Computed values

Task: estimate the r2SCAN meta-GGA result for Fr2Sb2As (Fmmm).
Answer: V/N 49 Å^3/atom

Task: estimate the r2SCAN meta-GGA result for La4AlInO (I4mm).
Answer: V/N 30 Å^3/atom

Task: estimate the MACE-MPA-0 (machine-learned potential) result for MgLaPt (P4/nmm).
Answer: V/N 24 Å^3/atom

Q: What does DFT (PBEsol) give for Hf5In (P4/mmm)?
A: The V/N is 22 Å^3/atom.

Q: What does HSE06 hybrid DFT give for Al3P2Sb (Imm2)?
A: The V/N is 23 Å^3/atom.

Q: What does DFT (PBEsol) give for Ca2Zn2CuAl (Cmcm)?
A: The V/N is 19 Å^3/atom.

Q: What does PET-MAD-S 1.6+D3(BJ) (machine-learned potential) give for Pt3PdS8 (R-3m)?
A: The V/N is 19 Å^3/atom.

Q: What does r²SCAN+D3(BJ)-ATM give for ZrAuGa (F-43m)?
A: The V/N is 20 Å^3/atom.

In the lab, MgTe (P63mc) shows a volume of 33.00 Å³/atom (diffraction).
Q: What does PET-MAD-S 1.6+D3(BJ) (machine-learned potential) give for MgTe (R-3m)?
A: The V/N is 32 Å^3/atom.

Q: What does PET-MAD-S 1.6 (machine-learned potential) give for BaCd2 (Imma)?
A: The V/N is 31 Å^3/atom.

Q: What does GFN1-xTB (tight binding) give for SiGe5C4 (Cm)?
A: The V/N is 14 Å^3/atom.

Q: What does DFT (PBEsol) give for ScPt2Zn (I-4m2)?
A: The V/N is 15 Å^3/atom.

Q: What does r²SCAN+D3(BJ) give for BaRa3F8 (Pm-3m)?
A: The V/N is 21 Å^3/atom.

Q: What does PET-OMat-S (machine-learned potential) give for CaMn4Ge6 (I-42m)?
A: The V/N is 16 Å^3/atom.

Task: estimate the r²SCAN+D4 result for Cu2Al3 (P-3m1).
Answer: V/N 14 Å^3/atom

Task: estimate the DFT (PBEsol) result for MgHg2Zn2Te5 (R3m).
Answer: V/N 32 Å^3/atom

Task: estimate the r2SCAN meta-GGA result for SrAg2GeS4 (I222).
Answer: V/N 23 Å^3/atom

Task: estimate the r²SCAN+rVV10 result for AgCo2NiF8 (Cmmm) (remark: not the ground state).
Answer: V/N 12 Å^3/atom

Q: What does DFT (PBEsol) give for Pt2NiCu9 (P-3m1)?
A: The V/N is 12 Å^3/atom.

Task: estimate the r2SCAN meta-GGA result for Ti2IrCo2NiAl2 (P-4m2).
Answer: V/N 13 Å^3/atom

Q: What does rMS-RPBEl give for Cs3Tl2GaO6 (C2/m)?
A: The V/N is 18 Å^3/atom.

Task: estimate the PET-OMat-S+D3(BJ) (machine-learned potential) result for Ga2TeSe (P3m1).
Answer: V/N 27 Å^3/atom

Task: estimate the PET-OMat-S (machine-learned potential) result for Ir4Ni (R-3m).
Answer: V/N 14 Å^3/atom

Q: What does PET-OMat-S (machine-learned potential) give for ZrTi3Cu2Au6 (I4mm)?
A: The V/N is 17 Å^3/atom.

Q: What does DFT (PBEsol) give for ZnAl (P4/nmm)?
A: The V/N is 15 Å^3/atom.

Q: What does MEAM (force field) give for TiAlN2 (R-3m)?
A: The V/N is 9 Å^3/atom.

In the lab, Sb2Se2Te (R3m) shows a volume of 28.79 Å³/atom (diffraction).
Q: What does rev-vdW-DF2 give for Sb2Se2Te (Cm)?
A: The V/N is 29 Å^3/atom.

Task: estimate the DFT (PBEsol) result for Ac2La4O8IBr (I4/mmm).
Answer: V/N 21 Å^3/atom

Task: estimate the r2SCAN meta-GGA result for Ti8Al (I4/mmm).
Answer: V/N 17 Å^3/atom

Experimentally, RbO2 (I4/mmm) has a volume of 21.23 Å³/atom (diffraction).
Q: What does r2SCAN meta-GGA give for RbO2 (C2/c)?
A: The V/N is 19 Å^3/atom.

Task: estimate the MACE-MPA-0+D3(BJ) (machine-learned potential) result for H6Cd2SeSBr6 (P1).
Answer: V/N 24 Å^3/atom

Task: estimate the PET-MAD-S 1.6 (machine-learned potential) result for RbBrF6 (R-3m).
Answer: V/N 16 Å^3/atom